We ran PET-OMAD-S (machine-learned potential) on CsZnAs in P4/nmm and found that its compression modulus is 26 GPa.
When MgZr2Ge in P4/mmm is calculated with HSE06 hybrid DFT (remark: without LO-TO splitting), the top zone-centre optical mode is 313 cm-1.
We ran r2SCAN meta-GGA on Pb2HfTiO6 in R3 and found that its electron band mass is 1.17 m_e.
Measurements on MgIn (P4/mmm) find a volume of 23.03 Å³/atom (diffraction). When MgIn in P4/mmm is calculated with TM, the average volume per atom is 22 Å3/atom.
We ran PET-MAD-S 1.6 (machine-learned potential) on SrMgPtGe2 in I-4m2 (remark: without LO-TO splitting) and found that its top zone-centre optical mode is 286 cm-1.
When SnGeN2 in P63/mmc is calculated with r2SCAN meta-GGA, the DOS near E_F (about ±0.2 eV) is 0.062 states/eV per atom.
When AuPt2Zn in I-4m2 (under biaxial strain of -3% in the (001) plane) is calculated with r2SCAN+D3(BJ), the DOS near E_F (about ±0.2 eV) is 0.637 states/eV per atom, the average Fermi velocity is 4.386 10⁵ m/s, the ΔE vs. the undeformed cell is 14.14 meV per atom and the ⟨σ_∥⟩ (tension positive) is -5.121 GPa.
When Li2MgCl2Br2 in Cmmm is calculated with HSE06 hybrid DFT, the computed energy gap is 6.3 eV.
When NiPd5 in Cmmm is calculated with PET-OMat-S (machine-learned potential), the formation energy is 0.0 eV per atom.
We ran DFT (PBEsol) on cadmium diarsenide in I4122 (under uniaxial strain of -2.25% in the [110] direction, other dimensions fixed) (remark: without LO-TO splitting) and found that its top zone-centre optical mode is 255 cm-1.
We ran MACE-MPA-0 (machine-learned potential) on CsRbZn2Bi2 in P4mm and found that its single-crystal elastic constant C44 is 6.59 GPa, its polycrystalline Poisson's ratio ν (Hill average) is 0.276, its longitudinal wave velocity of the polycrystalline aggregate is 2.121 km s⁻¹, its transverse wave speed c_T in a polycrystalline solid is 1.179 km s⁻¹ and its Debye characteristic temperature from elastic data is 118.0 K.
When Zr3Te2Se in R32 is calculated with DFT (PBEsol), the formation energy is -1.1 eV per atom.